Simulation summary

| crystal | space group | system | theory | remark | net spin moment [μB/atom] | measured |
|---|---|---|---|---|---|---|
| fct CoPt | - | uniaxial [110] strain of +1.2% | r²SCAN+SOC | - | 1.2 | unstrained CoPt (P4/mmm): net moment 1.2 μB/atom |
| MgCu₂WO₆ | R3 | - | LDA | - | 0.2 | - |
| Mn₂Ru₄Al₃In₃ | I4/mmm | - | r2SCAN | doubtful: two programs disagree under PBEsol | 0.6 | - |
| CoIrAg | I4mm | - | HSE06 | - | 1.0 | - |
| BaIrF6 | R-3m | - | PBEsol | - | 0.1 | - |
| LiFeBr₄ | I-4 | - | LAK | - | 0.8 | - |
| iron diantimonide (FeSb₂) | I4/mcm | - | HISS | - | 1.0 | - |
| Er2PdAg | P4/mmm | - | MS1 | - | 1.4 | - |
| corundum vanadium trioxide | - | -1% equibiaxial strain in (10-10) | PBEsol+SOC | - | 0.4 | - |
| MnFe2Co3 | P4/mmm | - | LDA (VWN) | - | 2.2 | - |
| Cu3Au-type Ni₃In | - | +2.4% uniaxial deformation along [001], cell otherwise fixed | AM05 | - | 0.2 | - |
| Fr₂Mn₂BrCl₅ | Amm2 | uniaxial [100] strain of +2.4% | r2SCAN | not the ground state | 1.0 | - |
| FeGaSi | F-43m | in the FeGaGe lattice | rSCAN | doubtful: the cells may be in different spin or electronic states, so their differences needn't come from the stated change | 0.6 | - |
| Co₂Mn₃O₈ | P6₃mc | - | PBEsol | not the ground state | 0.8 | - |
| La₂Cr₂O₃Se₂ | I4/mmm | - | PBEsol+U | not the ground state | 0.9 | - |
| NiCo₂Cd₃ | P4/mmm | in the NiCo₂Al₃ lattice | HSE06 | - | 0.4 | - |